ordered TiMg0.5Zn0.5Ga (P-3m1, no. 164), 2 + 2 superlattice by r²SCAN -> θ_D from the mean sound velocity 472.1 K
SrS3 (Aea2) by PET-MAD-S 1.6 (machine-learned potential) -> volume 25.2 Å³ per atom
CeCuOS (P4/nmm, no. 129) by MACE-MPA-0 (machine-learned potential) -> volume 16.4 Å³ per atom [measured: volume 16.06 Å³/atom (diffraction)]
Sr2Fe2Bi2N (C2/m, no. 12) by PBEsol (remark: not the ground state) -> heat of formation -0.43 eV per atom